Calculated properties

RhPtPb₄ in Cmme, (110) facet, 10.1 Å film; DFT-PBE; vacuum work function 3.98 eV
NbSSe in R3m, sheet, 1 layer; rev-vdW-DF2 (remark: doubtful); vacuum work function 5.83 eV
B2 ScRh in Pm-3m, (110) surface, 13.5 Å film; rVV10; vacuum work function 4.25 eV
CoNiGeSi₃, (112̄0) thin film, about 8 Å thick, with Ir for the outermost Co; DFT-PBE; vacuum work function 4.89 eV
LiFeAs in P4/nmm, (100) facet, 3.8 Å film; DFT-PBE; vacuum work function 4.20 eV
ScTaGe₄ in F222, (110) facet, 4.5 Å film; DFT-PBE; vacuum work function 4.10 eV
NiAl, (110) film, about 14 Å thick; DFT (LDA); vacuum work function 4.81 eV
BaSrCuO3 in Imm2, (010) surface, 4.0 Å film; DFT-PBEsol; vacuum work function 3.20 eV
TiPt₃, (111) thin film, about 9 Å thick, with Ni for the outermost Pt; DFT-PBE; vacuum work function 4.60 eV
WTiO4 in Pmma, (100) surface, 5.9 Å film; DFT (LDA); vacuum work function 4.51 eV
Ni2AlAs in Pmn21, (100) surface, 10.6 Å film; DFT-r2SCAN; vacuum work function 4.79 eV
TaNbAsP in Pc, (010) facet, 9.6 Å film; DFT-PBE; vacuum work function 4.05 eV
HfZrNbN₃ in Imm2, (010) facet, 4.5 Å film; DFT-PBEsol; vacuum work function 2.41 eV
omega-Ti, (101̄0) facet, 9.0 Å film; RPBE; vacuum work function 3.46 eV; vs experiment: Ti (P63/mmc): work function 4.33 eV (approximate)
FeSb2 in Pnnm, (001) surface, 4.7 Å film; DFT (LDA) (remark: doubtful); vacuum work function 4.41 eV
MoFe₂B₄ in Immm, (001) facet, 18.9 Å film; DFT-PBE; vacuum work function 4.45 eV
Na2LiNi3O6 in P-1, (001) surface, 18.6 Å film; DFT-r2SCAN; vacuum work function 3.55 eV
C, N substitutional (N_C) in a sheet, 1 in 32; r²SCAN+rVV10 (remark: doubtful); vacuum work function 3.46 eV
TiWGe2Si2 in F222, (110) surface, 4.1 Å film; DFT-PBEsol; vacuum work function 4.29 eV
GaAlO₃ in R3m, free-standing 2D crystal, 2 layers; DFT (LDA) (remark: doubtful); vacuum work function 8.71 eV
α-SnO in P4/nmm, free-standing 2D crystal, 5 layers; DFT (LDA) (remark: doubtful); vacuum work function 4.24 eV; vs experiment: SnO (P4/nmm): work function 5.2 eV (film)
Ti₂CTe₂ in I4/mmm, free-standing 2D crystal, 1 layer; rev-vdW-DF2; vacuum work function 4.71 eV
TaNbN in P3m1, (112̄0) facet, 6.2 Å film; BLYP; vacuum work function 2.89 eV
W2MoS6, Bi substituting for W (site 1 of 2) in a sheet, 25% Bi; DFT-r2SCAN; vacuum work function 5.66 eV